Simulation summary

Formula, Symmetry, Case, Method, Remark, Result, experiment
In2Ga2AsSb3, Pmm2, -, r²SCAN, -, formation energy -0.25 eV atom⁻¹, -
LaPtGe, P63/mmc, -, r²SCAN, doubtful, bulk resistivity at room temperature 108.3 μΩ-cm, -
Mg3PtCu2, P4/mmm, -, MACE-MPA-0 (machine-learned potential), without LO-TO splitting, ω_max(Γ) 275 cm-1, -
Ni2CuIn, Pmmm, -, PBEsol, -, density of states within about 0.2 eV of the Fermi energy 0.455 states/eV per atom; mean carrier speed at the Fermi energy 4.840 10⁵ m/s; G_Hill 53.47 GPa; isotropic Young's modulus in the Voigt–Reuss–Hill (VRH) scheme 144.6 GPa; direction-averaged Drude plasma frequency 5.210 eV; orientation-averaged ρλ product 10.61 10⁻¹⁶ Ω m², -
GaAsTe2, R-3m, -, HSE06, -, calculated band gap Eg 0.00 eV, -
CsHS (cesium hydrosulfide), P21/m, -, HSE06, -, calculated band gap Eg 4.21 eV, -
TaHfWMo, P4mm, keeping the TaNbWMo lattice, r²SCAN, -, "ρph(300 K) in the ab plane 12.60 μΩ-cm; ρc (phonon-limited, 300 K) 13.40 μΩ-cm; EPC constant λ 0.747; electron MFP at 300 K 4.806 nm", -
Ba3CaFe2O9, P-3m1, -, HSE06, not the ground state, net magnetic moment μ 0.40 Bohr magnetons per atom, -
Sn2Zn2Se3Te, Cm, -, HSEsol, doubtful, electron effective mass 0.23 mₑ, -
AuCu, Pm-3m, -, PBEsol, -, formation energy -0.05 eV atom⁻¹, AuCu (P4/mmm): formation enthalpy -18 kJ/mol (320 K)
Ag4HClBr2, P2/m, -, HSE06, -, mean bond length between the Ag site and its 6 nearest neighbours 2.722 Å, -
RbZnP, P-6m2, -, PBEsol, -, hole effective mass (harmonic mean over directions) 0.240 mₑ; G_Hill 26.79 GPa; isotropic Young's modulus in the Voigt–Reuss–Hill (VRH) scheme 65.53 GPa; elastic modulus C11 111.8 GPa; elastic modulus C12 32.72 GPa, -
B2NP, Pmc21, -, PET-OMAD-S (machine-learned potential), -, V/N 8.6 A^3/atom, -
Ti2Rh, I4/mmm, -, HSE06, -, density of states within about 0.2 eV of the Fermi energy 0.327 states/eV per atom; mean carrier speed at the Fermi energy 5.465 10⁵ m/s, -
Mg6SSe2Te3, Pm, -2.4% biaxial strain in the (100) plane, r²SCAN, without LO-TO splitting, ω_max(Γ) 342 cm-1, -
CaCu5, F-43m, on the lattice of LaCu5, PBEsol, -, bulk resistivity at room temperature 22.0 μΩ-cm, -
NaBa2CsCl6, R3, -, LMBJ, -, calculated minimum direct energy gap 7.548 eV, -
Li3AgCl4, R3m, "under biaxial strain of +2% in the (0001) plane, other dimensions fixed", PBEsol, -, elastic strain energy 2.780 meV atom⁻¹; average in-plane stress (tensile positive) 1.002 GPa, -
LuSc3S4F4, I4mm, -, PBEsol, doubtful, average high-frequency dielectric constant 8.094; directionally averaged long-wavelength refractive index 2.845, -
Al4AsSb3, Amm2, -, r²SCAN, -, V/N 27.7 A^3/atom, -
ScCo4Au, F-43m, -, PBEsol+SOC, doubtful, density of states within about 0.2 eV of the Fermi energy 1.339 states/eV per atom, -
periclase (magnesium oxide), -, shear strain of +3% between the [001] and [110] directions, GLLB-SC, -, calculated band gap Eg 8.16 eV, "unstrained MgO (magnesia, Fm-3m): band gap 7.8 eV"
RbLi2SeCl, I4mm, -, r²SCAN, -, hole effective mass (harmonic mean over directions) 1.750 mₑ, -
Ba2CoIn, R3m, -, r2SCAN+rVV10, -, formation energy 0.10 eV atom⁻¹, -
Na2Pt, Fm-3m, -, TASK, -, calculated minimum direct energy gap 1.542 eV, -
Sr2MgAs2, Cmc21, -, DD-r2SCANH, -, calculated band gap Eg 2.25 eV, -
XeF2 (xenon difluoride), I4/mmm, -, DSH+SOC, -, calculated minimum direct energy gap 7.344 eV, -
Th4N4Br3Cl, I4mm, -, PET-MAD-S 1.6 (machine-learned potential), -, polycrystalline transverse sound velocity 2.198 km/s; Debye temperature from elastic constants 261.4 K, -
Ni3RhSi8, Pm-3m, -, PET-OMAD-S (machine-learned potential), -, V/N 13.5 A^3/atom, -
Ca2AuSi, Fm-3m, -, HSE06, -, min. optical phonon freq. at Γ (imag. as negative) 64.81 cm-1, -
MoSnS2Se2, P-6m2, -, LDA, doubtful: it relaxed to a cell whose proportions differ from the given one's by over 8%, min. optical phonon freq. at Γ (imag. as negative) 14.69 cm-1, -
Rb2PdSe2, Immm, -, PBEsol, -, V/N 28.6 A^3/atom, -